compound & symmetry & case & theory & remark & result & expt. \\
\hline
Ge$_4$SSe$_2$Te & No. 6 & -0.5% (001) biaxial strain & rVV10 & doubtful: the k-points may have missed a band edge, or a crossing of bands & mean electron mass 0.28 electron masses & - \\
CdTe & No. 194 & - & DFT (PBE) & - & transverse speed of sound in a polycrystal 1.044 km/s; elastic Debye temperature 114.8 K & CdTe (F-43m): Debye temperature = 162.7 K (single crystal, from elastic constants); CdTe (zincblende, F-43m): transverse speed of sound = 1.7 km/s (300 K) \\
AlGaO$_6$Sc$_2$ & No. 146 & - & MS2 & - & hole mass (harmonic mean over directions) 1.570 m_e & - \\
CsCl-type AlNi & - & +2% uniaxial deformation along [111] & DFT (PBEsol) & - & density of states within about 0.2 eV of the Fermi level 0.409 states/eV per atom; mean Fermi velocity 7.407 10⁵ m/s; energy relative to the unstrained cell 4.133 meV/atom; uniaxial stress, positive in tension 5.610 GPa & - \\
AlGaP$_2$ & No. 156 & P3m1 atomic arrangement with 38% mixed pairs & DFT (r2SCAN) & - & volume 20.6 Å³ per atom & - \\
CdSe$_2$Zn & No. 160 & - & AM05 & - & calculated smallest direct gap 0.819 eV & CdSe2Zn (alloy, F-43m): band gap = 2.1 eV (experimental value quoted from Adachi's 2009 compilation) \\
AgF$_6$MnRb$_2$ & No. 225 & -0.8% uniaxial deformation along [111] & DFT (PBEsol) & - & net moment 0.40 μB per atom & - \\
WSiC2 & P3m1 & - & DFT (r2SCAN) & - & density of states at the Fermi level 0.254 states/eV per atom; mean Fermi velocity 4.817 10⁵ m/s & - \\